First-principles data

We ran GGA-PBE on SbBN2 in No. 156 (P = 4 GPa) and found that its cell volume per atom is 10.6 Å³ per atom.
We ran PET-OMat-S (machine-learned potential) on Ga2MoSc in No. 25 (-1% isotropic strain within the (001) plane) and found that its cell volume per atom is 17.2 Å³ per atom.
We ran PET-OMat-S (machine-learned potential) on 24R-silicon carbide and found that its cell volume per atom is 10.5 Å³ per atom. Experiment gives it a volume of 10.37 Å³/atom (24-layer polytype, diffraction).
When Sc2YLaO6 in No. 164 (+3% isotropic strain within the (10-10) plane) is calculated with MACE-MPA-0 (machine-learned potential), the cell volume per atom is 15.0 Å³ per atom.
We ran PET-MAD-S 1.6+D3(BJ) (machine-learned potential) on SnCdO2 in No. 11 and found that its cell volume per atom is 16.7 Å³ per atom.
When HfFe2 in Fd-3m is calculated with r²SCAN, the cell volume per atom is 14.4 Å³ per atom.
When Al2Ni3Mn in No. 123 is calculated with PET-OMat-S (machine-learned potential), the cell volume per atom is 12.1 Å³ per atom.
We ran GGA-PBE on CuAl2 in No. 12 (+1% isotropic strain within the (001) plane) and found that its cell volume per atom is 14.8 Å³ per atom. In the lab, unstrained CuAl2 (I4/mcm) shows a volume of 14.96 Å³/atom (diffraction).